YTiP in P4/nmm by r²SCAN+rVV10 => shear modulus 72 GPa, Young's modulus 177 GPa
Y15AuSi16 in Cmm2 by r2SCAN meta-GGA => magnetic moment 0.00 μB/atom
SbSiTe3 in P-31m by HSE06+D3 => calculated least direct gap 0.67 eV, calculated band gap with spin-orbit coupling 0.35 eV, density 5.95 g/cm³, energy above competing phases -21 meV/atom [lab value: SbSiTe3 (R-3): band gap = 0.6 eV (powder, optical absorption edge)]
GdY3Fe4O12 in Pm, #6, ion: H, by: interstitial, directions: 3 by a learned potential (on structures that it relaxed and DFT didn't) => migration barrier for interstitial H in all three directions, by a learned potential 0.611 eV
ThTc2Si2(001) slab in I4/mmm, #139 by RPBE (remark: on (001), next to Si and Th) => barrier to splitting gaseous H2 in RPBE 0.58 eV, transition-state energy for splitting H2 in RPBE 0.58 eV, energy of H2's fragments side by side in RPBE 0.40 eV
Y2GaSbO7 in Imma, #74 by r2SCAN meta-GGA => density 6.04 g/cm³, energy above competing phases 2 meV/atom, cohesive energy 5.87 eV/atom
ZrCuSiAs(103) slab in P4/nmm, #129 by r²SCAN+rVV10 => surface energy 1.74 J/m2
MgHg3Se4 in P-43m by derived from HSE06, and from the study of doping limits (r²SCAN+rVV10, against HSE06's band edges) => span between the two doping limits 1.26 eV
BaScO3 in Pm-3m, #221 by HSE06 hybrid DFT (remark: the magnetic order is undecided) => magnetic moment 0.20 μB/atom
Hf5Ge4 in Pnma, #62, temperature: 1200 by PET-MAD, by classical dynamics => mean linear thermal expansion from 300 K to 1200 K in dynamics under a universal potential 9.4 10⁻⁶/K
AgBi5Nb4O18(010) slab in Cm, #8 by band alignment in G0W0 (on r²SCAN's bands) (remark: from the mean of two faces 1.6 eV apart) => ionisation energy by G0W0 6.62 eV, electron affinity by G0W0 at the most stable face 2.93 eV
Pu2Hg3Bi3 in Pmmm by r2SCAN meta-GGA => density 13.04 g/cm³, energy above competing phases 3 meV/atom, cohesive energy 2.24 eV/atom, states at Fermi level 0.78 per eV per atom